TiTaV2O8 in P2/m / PW91 / net magnetization: 0.2 μ_B/atom
1T-nickel ditelluride / SevenNet-l3i5 (machine-learned potential) / cell volume per atom: 23 A^3/atom [experiment: volume 22.94 Å³/atom (diffraction)]
cadmium(II) selenide (CdSe), film with its surfaces parallel to the (110) planes, approximately 9 Å thick, with Te on the outermost Se sites / DFT-r2SCAN / ionization energy: 5.5 eV
2H-SiC in P63mc, neutral C-on-Si antisite, under -0.75% of biaxial strain in the (0001) plane, 48-atom cell, Si-rich / DFT (LDA) (remark: doubtful: it includes the strain energy of another functional's geometry) / defect formation enthalpy ΔHf: 4.0 eV
SiCO4 in C2221, B substitutional on Si, 1 out of 4 / DFT-PBEsol / a-axis lattice constant: 6.200 Å / lattice parameter b: 6.201 Å / c-axis lattice parameter: 6.078 Å / mean dopant–neighbour distance over the 4 closest atoms: 1.471 Å / ΔV_atom/V_atom: -4.542 %
BiPd in P63/mmc, (11-20) facet, 4.3 Å thin film / PET-MAD-S 1.6 (machine-learned potential) / surface energy σ: 0.6 J/m²
stishovite (silicon(IV) oxide) in P42/mnm, (100) facet, 10.5 Å thin film / HSEsol / ionization energy: 10.0 eV [experiment: SiO2 (amorphous): ionisation energy 9.4 eV]
K6Cl5Br in P2/m, (110) facet, 3.9 Å thin film / PBE+D3 (remark: doubtful: it includes the strain energy of another functional's geometry) / surface energy σ: 0.4 J/m²
titanium trisulphide (TiS3) in P21/m, Sc substitutional on Ti, with 12.5% scandium / DFT (LDA) / calculated width of the largest electronic gap close to EF: 0.206 eV / calculated gap between the highest occupied and lowest unoccupied levels: 0.000 eV [experiment: undoped TiS3 (P21/m): band gap 1.3 eV]
AlGa3B2P6 in Pm, neutral P-on-Ga antisite (site 2 of 3), 24-atom cell, from the pure elements / DFT-PBE / defect formation enthalpy ΔHf: 1.9 eV
Bi2Sb2SeTe5 in Cm, neutral Bi vacancy defect (site 2 of 2), 30 atoms per supercell, pure elements as reference / PBE+D3(BJ) / defect formation enthalpy ΔHf: 2.3 eV
sodium nitrite (NaNO2) in Imm2 / DFT-PBE / a-axis lattice constant: 3.642 Å / lattice parameter b: 5.475 Å / c-axis lattice parameter: 5.609 Å / volumetric mass density: 2.048 g/cc / average nearest-neighbor distance: 1.584 Å / shortest nearest-neighbor distance: 1.273 Å [experiment: a = 3.518, b = 5.382, c = 5.535 Å (120 K, on the paper's own axes), density 2.168 g/cm³ (body-centered orthorhombic)]